Computed values

ZrTi2Nb6 in C2/m, #12
functional: HSE06
remark: doubtful: it includes the strain energy of another functional's geometry
formation enthalpy: 0.1 eV atom⁻¹

Sn2Te2Se in R-3m, #166
functional: optB86b-vdW
remark: doubtful: it includes the strain energy of another functional's geometry
formation enthalpy: -0.3 eV atom⁻¹

Ga5NP3As in R3m
functional: PET-OMAD-S+D3(BJ) (machine-learned potential)
formation enthalpy: -0.3 eV atom⁻¹

Cs2Pt2NiSe4 in Fmmm
functional: PBEsol
formation enthalpy: -0.7 eV atom⁻¹

RhPt3Zn4 in P4/mmm, #123
functional: AM05
remark: doubtful: it includes the strain energy of another functional's geometry
formation enthalpy: -0.5 eV atom⁻¹

ZrTi3Co2Ge2 in Pm
functional: PET-OMat-S (machine-learned potential)
formation enthalpy: -0.5 eV atom⁻¹

Y2GeSb in Cmcm
functional: LDA
remark: doubtful: it includes the strain energy of another functional's geometry
formation enthalpy: -1.0 eV atom⁻¹

VMoIr6 in P-6m2, #187
functional: PBEsol
formation enthalpy: -0.4 eV atom⁻¹

Ti6AuGa5 in Immm, #71
functional: LDA
remark: doubtful: it includes the strain energy of another functional's geometry
formation enthalpy: -0.5 eV atom⁻¹

ordered MgIn0.8Al0.2 in P4/mmm, #123
functional: HSE06
remark: doubtful: it includes the strain energy of another functional's geometry
formation enthalpy: -0.1 eV atom⁻¹

Ca3Mg4 in P63/m
functional: TM
remark: doubtful: it includes the strain energy of another functional's geometry
formation enthalpy: 0.0 eV atom⁻¹

Fe3Co6Ni2Pd4 in Cm, #8
functional: MACE-MPA-0 (machine-learned potential)
formation enthalpy: 0.1 eV atom⁻¹

Mg8Au3Sn2 in Cmmm, #65
functional: PET-MAD-S 1.6 (machine-learned potential)
formation enthalpy: -0.4 eV atom⁻¹

NaTaO3 (sodium tantalate) in R3c, #161
functional: PBEsol
formation enthalpy: -2.7 eV atom⁻¹
expt.: NaTaO3 (orthorhombic perovskite, Pnma): formation enthalpy = -2.856 eV/atom (powder, 298 K, oxide melt solution calorimetry with thermochemical cycle)

MgSn5 in P-62m, #189
functional: r2SCAN
formation enthalpy: 0.2 eV atom⁻¹

ordered Cd0.5Hg0.5S in P-4m2, #115
functional: HSE06
formation enthalpy: -0.5 eV atom⁻¹